First-principles data

| Formula | Space group | System | Functional | Remark | Result | observed |
|---|---|---|---|---|---|---|
| BiCuCa (10-10) | P-62m | 12.4 Å film | HISS | doubtful | calculated lowest direct band-gap energy E_dir 0.203 eV | - |
| Mo4S5Te3 | Pm | Se on the Te site (site 1 of 3), 1 in 6 | GW (G0W0 from r²SCAN) | - | calculated maximum bandgap in the neighbourhood of the Fermi energy 1.079 eV; calculated energy of the lowest unoccupied state relative to the highest occupied state 1.079 eV | - |
| Pt3Cu4 | C2/m | - | PBEsol | - | Debye temperature Θ_D from the average sound velocity 301.7 K | - |
| Au5YLa4 (110) | P4/mmm | 7.8 Å film | HSE06 | doubtful: it includes the strain energy of another functional's geometry | γ_surf 0.83 J/m2 | - |
| chalcopyrite CuBS2 | - | - | GW (G0W0 from r²SCAN) | - | calculated maximum bandgap in the neighbourhood of the Fermi energy 2.432 eV; calculated energy of the lowest unoccupied state relative to the highest occupied state 2.432 eV | optical gap 3.61 eV (at an unstated temperature, by diffuse reflectance, on a powder) |
| AgIrSc2 (110) | Fm-3m | 4.6 Å film | HSE06 | - | density of states within about 0.2 eV of the Fermi energy 0.582 states/eV per atom | - |
| Pb6S2SeTe3 | C2/m | - | PBEsol | - | Debye temperature Θ_D from the average sound velocity 199.4 K | - |
| Cu2CaGeS4 (100) | I-42m | 14.5 Å film | HSE06 | - | γ_surf 0.66 J/m2 | - |